First-principles data

Hf3AlN [Cmcm], (130) surface / r2SCAN / E_vac − E_F 3.93 eV
Na2PdS2 [Cmc21] / the study of doping limits (r2SCAN, against HSE06's band edges) / n-type doping limit below the conduction band minimum -0.117 eV / p-type dopability limit above the valence band edge -0.60 eV
Ca4Al2N (calcium aluminum nitride) [Cmmm, orthorhombic] / r2SCAN / magnetic moment 0.00 μB/atom
Sc4SeS4 [Cm, monoclinic] / r2SCAN+rVV10 / atomic volume 19.7 Å^3/atom
Fe4Si [I4/m] / r2SCAN / atomic volume 11.6 Å^3/atom
Co2MnAl [Fm-3m], (210) surface / r2SCAN / specific surface energy 2.40 J m-2
AuTa2S4 (gold tantalum sulfide) [Imm2, orthorhombic] / r2SCAN / magnetic moment 0.00 μB/atom
Cu2HgGeSeS3 [Cm], (11-1) surface / r2SCAN / specific surface energy 0.44 J m-2
α-PbO2-type magnesium fluoride, S interstitial / the study of a defect (r2SCAN, against HSE06's band edges) / defect formation energy for a midgap Fermi level, minimized over the allowed atomic chemical potentials 5.76 eV / interstitial E_f at E_F = E_g/2 (elemental chemical potential) 5.76 eV
USe2Cl2 [C2/m], (001) surface / r2SCAN+rVV10 / VBM depth below vacuum 5.87 eV
NaLuTe2 (sodium lutetium telluride) [R-3m, rhombohedral] / the study of doping limits (r2SCAN, against HSE06's band edges) / n-type doping limit below the conduction band minimum -0.45 eV / p-type dopability limit above the valence band edge -0.22 eV / higher of the two doping limits, each measured into the gap from its band edge -0.22 eV
V5Sb4 (vanadium antimonide) [I4/m, tetragonal] / PBEsol / computed band-gap energy 0.00 eV
Sc7In24SbS48 [R3, rhombohedral] / r2SCANh / magnetic moment 0.00 μB/atom
GeAs2Te4 [R-3m] / r2SCAN / magnetic moment 0.00 μB/atom
Bi3Sb [R-3m], (0001) surface / r2SCAN+rVV10 / specific surface energy 0.31 J m-2
Cr3Ir7 [P21/m] / r2SCAN / density 18.25 g/cm³ / energy relative to competing phases 32 meV/atom / E_coh 6.25 eV/atom / density of states at the Fermi level 0.80 per eV per atom
Tb2CuGe4O12 [P-1, triclinic] / HSE06 / formation energy per atom -2.19 eV/atom
GaBi2Te (gallium bismuth telluride) [P4/mmm, tetragonal], (110) surface / r2SCAN+rVV10 / E_vac − E_F 4.36 eV
BiSb7Te12 [C2/m, monoclinic], O interstitial / the study of a defect (r2SCAN+rVV10, against HSE06's band edges) / defect formation energy for a midgap Fermi level, minimized over the allowed atomic chemical potentials 0.99 eV / interstitial E_f at E_F = E_g/2 (elemental chemical potential) -1.20 eV
Mn6Si2B [P-62m] / r2SCAN / G-modulus 104 GPa / E 247 GPa
Hf5Zr3N2 [C2/m], (001) surface / r2SCAN (remark: on the HfZr side of (001)) / r2SCAN activation energy for H2O dissociation from the gas phase 0.00 eV
BaMgGe (barium magnesium germanide) [P4/nmm, tetragonal] / r2SCAN / atomic volume 28.7 Å^3/atom; vs measured: volume 28.42 Å³/atom (diffraction)
LaFe2AsN (110) [Cmcm, orthorhombic] / r2SCAN / specific surface energy 1.32 J m-2
HfZrAs [Pnnm] / r2SCAN / compression modulus 137 GPa